At the PBE level, bcc Fe (Im-3m) (+2.4% uniaxial strain along [001], other dimensions held) shows a calculated energy gap of 0.0 eV. When unstrained Fe (Im-3m) is measured, the band gap is 0 eV (a metal, no gap).

At the PBE level, MoCrSb4 (P2) (-1% biaxial strain in the (010) plane) shows a lattice parameter along the a axis of 6.089 angstrom, a lattice parameter b of 3.321 angstrom, a lattice constant c of 6.937 angstrom, a ρ of 7.518 g/cm³, an average distance from each atom to its closest neighbor of 2.713 angstrom and a distance from chromium to the closest atom in its first coordination shell of 2.703 angstrom.

According to r2SCAN, InGaAsSb (P3m1, No. 156) (remark: doubtful: the gap is so narrow that the bands may be crossed or inverted) has a calculated energy gap of 0.1 eV.

According to MACE-MPA-0 (machine-learned potential), beta-TiPt has a mean atomic volume of 16 Å³ per atom. Experimentally, it has a volume of 16.26 Å³/atom (diffraction).

According to LDA, TiCrP (P-62m, No. 189) (remark: doubtful: it includes the strain energy of another functional's geometry) has an E_form of -1.1 eV/atom.

At the HSE06 level, Ba2ZrTiO6 (Fm-3m, No. 225) ((001) plane strained biaxially by +4.5%) shows a calculated direct band gap of 3.425 eV.

According to PBEsol, α-Sn2P2O7 (P21/c) (+3% biaxial strain in the (001) plane) has a lattice parameter along the a axis of 5.360 angstrom, a lattice parameter b of 9.999 angstrom, a lattice constant c of 7.281 angstrom, a ρ of 3.883 g/cm³, an average distance from each atom to its closest neighbor of 1.648 angstrom and a distance from tin to the closest atom in its first coordination shell of 2.150 angstrom. Experiment gives unstrained Sn2P2O7 (phase not stated) a density of 4.009 g/cm³ (amorphous powder).

According to r2SCAN, SrZrO3 (strontium zirconium trioxide) (Imma, No. 74) (remark: doubtful: it includes the strain energy of another functional's geometry) has an E_form of -3.6 eV/atom. Measurements on SrZrO3 (Pnma) find a formation enthalpy of -1767.3 kJ/mol (298 K).

At the rev-vdW-DF2 level, CrPS4 (C2/m) shows a lattice parameter along the a axis of 10.89 angstrom, a lattice parameter b of 7.221 angstrom, a lattice constant c of 6.071 angstrom, a ρ of 2.941 g/cm³, an average distance from each atom to its closest neighbor of 2.116 angstrom and a β (conventional cell) of 92.17 °. In the lab, CrPS4 (C2/m) shows a = 10.857, b = 7.248, c = 6.142 Å (powder X-ray diffraction, on the paper's own axes). In the lab, CrPS4 (C2) shows a density of 2.88 g/cm³ (directly measured density).

At the MACE-MPA-0 (machine-learned potential) level, GaBNP (P3m1, No. 156) shows a mean atomic volume of 12 Å³ per atom.

According to r2SCAN, BaCaSn2O6 (Amm2, No. 38) has an E_form of -2.4 eV/atom.

According to PBE+D3(BJ), TaWSe4 (C2/m, No. 12) (uniaxial strain ε = +1% along [001]) has a strain energy of 0.936 meV/atom and a σ (uniaxial, tension positive) of 1.545 GPa.

According to PET-MAD-S 1.6 (machine-learned potential), In8As5Sb3 (Pm, No. 6) (remark: without LO-TO splitting) has a highest phonon wavenumber at q = 0 (without LO–TO splitting) of 214 cm⁻¹.

According to PBE+U, glaserite-type Na3FeP2O8 has a net magnetic moment μ of 0.4 μB per atom. Experiment gives Na3FeP2O8 (C2/c) a saturation moment per atom of 0.375 μB (powder, in a saturating field, 1.4 K, pulsed-field magnetisation to 50 T).

According to vdW-DF-cx, Mg2Mn3AlS8 (R-3m, No. 166) has a calculated energy gap of 0.0 eV.

According to vdW-DF2, In3AlN3As (Pm, No. 6) (using the In3AlN3P cell parameters) has a calculated energy gap of 0.0 eV.